{"formula": "wurtzite CdSe", "sg": "P6_3mc, No. 186", "xc": "PBE+D3(BJ)", "remark": "without LO-TO splitting", "highest-frequency Γ mode without LO–TO splitting [cm^-1]": 185}
{"formula": "Ti2PdZn", "sg": "P4/mmm, No. 123", "case": "-1% biaxial strain in the (001) plane", "xc": "PET-OMAD-S (machine-learned potential)", "remark": "doubtful: it relaxed to a cell whose proportions differ from the given one's by over 8%; without LO-TO splitting", "highest-frequency Γ mode without LO–TO splitting [cm^-1]": 265}
{"formula": "4H-SiC", "sg": "P63mc", "xc": "MACE-MPA-0 (machine-learned potential)", "remark": "without LO-TO splitting", "highest-frequency Γ mode without LO–TO splitting [cm^-1]": 878, "measured": "SiC (3-layer polytype, F-43m): highest zone-centre phonon = 795 cm⁻¹ (Raman)"}
{"formula": "ordered Sn0.5Si0.5C", "sg": "P-4m2, No. 115", "xc": "DFT-PBEsol", "remark": "without LO-TO splitting", "highest-frequency Γ mode without LO–TO splitting [cm^-1]": 706}
{"formula": "SnSi11", "sg": "P-4m2, No. 115", "case": "+2% biaxial strain in the (001) plane", "xc": "DFT-PBEsol", "remark": "without LO-TO splitting", "highest-frequency Γ mode without LO–TO splitting [cm^-1]": 474}
{"formula": "L10 FePt", "xc": "SevenNet-0 (machine-learned potential)", "remark": "without LO-TO splitting", "highest-frequency Γ mode without LO–TO splitting [cm^-1]": 139}
{"formula": "ordered Mg0.5Zn0.5O", "sg": "P-3m1, No. 164", "case": "-1.2% uniaxial strain along [11-20]", "xc": "DFT (r2SCAN)", "remark": "without LO-TO splitting", "highest-frequency Γ mode without LO–TO splitting [cm^-1]": 672}
{"formula": "Sc3InGa2N6", "sg": "P3m1, No. 156", "xc": "DFT-PBEsol", "remark": "without LO-TO splitting", "highest-frequency Γ mode without LO–TO splitting [cm^-1]": 654}
{"formula": "GaBP2", "sg": "P3m1", "case": "-0.8% biaxial strain in the (0001) plane", "xc": "PET-OMat-S (machine-learned potential)", "remark": "without LO-TO splitting", "highest-frequency Γ mode without LO–TO splitting [cm^-1]": 683}
{"formula": "C15 SrPd2", "xc": "PET-OMat-S (machine-learned potential)", "remark": "without LO-TO splitting", "highest-frequency Γ mode without LO–TO splitting [cm^-1]": 198}
{"formula": "MgGa2GeN4", "sg": "I-4, No. 82", "case": "+3% biaxial strain in the (110) plane", "xc": "DFT-PBEsol", "remark": "without LO-TO splitting", "highest-frequency Γ mode without LO–TO splitting [cm^-1]": 662}
{"formula": "rock-salt ZrC", "sg": "Fm-3m", "xc": "DFT-PBEsol", "remark": "without LO-TO splitting", "highest-frequency Γ mode without LO–TO splitting [cm^-1]": 444, "measured": "zone-centre TO phonon = 13 THz (zone-centre optical mode, TO and LO not distinguished)"}
{"formula": "2H-WSe2", "case": "-2.25% biaxial strain in the (0001) plane", "xc": "r2SCAN+rVV10", "remark": "without LO-TO splitting", "highest-frequency Γ mode without LO–TO splitting [cm^-1]": 315, "measured": "unstrained WSe2 (P63/mmc): highest zone-centre phonon = 310 cm⁻¹ (resonant Raman scattering)"}
{"formula": "In6Te7", "sg": "P2_1/m, No. 11", "xc": "PET-OMAD-S (machine-learned potential)", "remark": "without LO-TO splitting", "highest-frequency Γ mode without LO–TO splitting [cm^-1]": 180}
{"formula": "FeCoNi", "sg": "Imm2, No. 44", "xc": "SevenNet-l3i5 (machine-learned potential)", "remark": "without LO-TO splitting", "highest-frequency Γ mode without LO–TO splitting [cm^-1]": 252}
{"formula": "YAl2N3", "sg": "P-3m1, No. 164", "xc": "DFT-PBE", "remark": "without LO-TO splitting", "highest-frequency Γ mode without LO–TO splitting [cm^-1]": 699}
{"formula": "MgGeO3", "sg": "R32, No. 155", "case": "at 2 GPa", "xc": "DFT-PBE", "remark": "without LO-TO splitting", "highest-frequency Γ mode without LO–TO splitting [cm^-1]": 692, "measured": "MgGeO3 (R-3) at ambient pressure: highest zone-centre phonon = 722 cm⁻¹ (powder, Raman and infrared spectroscopy)"}
{"formula": "ZrSiO4", "sg": "Cmmm, No. 65", "xc": "SevenNet-l3i5 (machine-learned potential)", "remark": "without LO-TO splitting", "highest-frequency Γ mode without LO–TO splitting [cm^-1]": 791, "measured": "ZrSiO4 (zircon, tetragonal, I41/amd): highest zone-centre phonon = 1008 cm⁻¹ (Raman spectroscopy)"}
{"formula": "SrBiO2I", "sg": "Cmcm, No. 63", "case": "+1% biaxial strain in the (010) plane", "xc": "r2SCAN+D4", "remark": "without LO-TO splitting", "highest-frequency Γ mode without LO–TO splitting [cm^-1]": 531}
{"formula": "ordered Sc0.5Al0.5BN2", "sg": "R3m, No. 160", "xc": "DFT-PBEsol", "remark": "without LO-TO splitting", "highest-frequency Γ mode without LO–TO splitting [cm^-1]": 1114}
{"formula": "ordered In0.5Al0.5Sb", "sg": "R3m, No. 160", "xc": "DFT-PBEsol", "remark": "without LO-TO splitting", "highest-frequency Γ mode without LO–TO splitting [cm^-1]": 307}
{"formula": "Ge3Si", "sg": "P-4m2", "case": "-1% uniaxial strain along [001]", "xc": "DFT (r2SCAN)", "remark": "without LO-TO splitting", "highest-frequency Γ mode without LO–TO splitting [cm^-1]": 406}
{"formula": "ordered Ga0.5Al0.5P0.5Sb0.5", "sg": "P3m1, No. 156", "xc": "SevenNet-0 (machine-learned potential)", "remark": "without LO-TO splitting", "highest-frequency Γ mode without LO–TO splitting [cm^-1]": 354}
{"formula": "ordered Sc0.5In0.5N", "sg": "R-3m, No. 166", "case": "+1.5% biaxial strain in the (0001) plane", "xc": "AM05", "remark": "without LO-TO splitting", "highest-frequency Γ mode without LO–TO splitting [cm^-1]": 555}
{"formula": "wurtzite CdTe", "sg": "P6_3mc, No. 186", "case": "+2% biaxial strain in the (0001) plane", "xc": "Stillinger-Weber (force field)", "remark": "without LO-TO splitting", "highest-frequency Γ mode without LO–TO splitting [cm^-1]": 166, "measured": "unstrained CdTe (F-43m): highest zone-centre phonon = 141 cm⁻¹ (Raman scattering)"}
{"formula": "LaYAl2O6", "sg": "R32, No. 155", "case": "+2.4% biaxial strain in the (0001) plane", "xc": "DFT-PBEsol", "remark": "without LO-TO splitting", "highest-frequency Γ mode without LO–TO splitting [cm^-1]": 709}
{"formula": "alpha-LiAlO2", "sg": "R-3m", "case": "-1.2% biaxial strain in the (0001) plane", "xc": "DFT-PBE", "remark": "without LO-TO splitting", "highest-frequency Γ mode without LO–TO splitting [cm^-1]": 720}
{"formula": "InGa4AlSb6", "sg": "P3m1, No. 156", "xc": "SevenNet-l3i5 (machine-learned potential)", "remark": "without LO-TO splitting", "highest-frequency Γ mode without LO–TO splitting [cm^-1]": 259}
{"formula": "PbSiC2", "sg": "P-4m2, No. 115", "case": "on the lattice of SnSiC2", "xc": "DFT-PBE", "remark": "without LO-TO splitting", "highest-frequency Γ mode without LO–TO splitting [cm^-1]": 726}
{"formula": "Zn3SeTe2", "sg": "P-3m1", "xc": "PET-MAD-S 1.6 (machine-learned potential)", "remark": "without LO-TO splitting", "highest-frequency Γ mode without LO–TO splitting [cm^-1]": 153}
{"formula": "NiCo2TiAl2", "sg": "P-4m2, No. 115", "xc": "SevenNet-0 (machine-learned potential)", "remark": "without LO-TO splitting", "highest-frequency Γ mode without LO–TO splitting [cm^-1]": 493}
{"formula": "Ag3Bi2SbS6", "sg": "P-3m1, No. 164", "xc": "DFT-PBE", "remark": "without LO-TO splitting", "highest-frequency Γ mode without LO–TO splitting [cm^-1]": 240}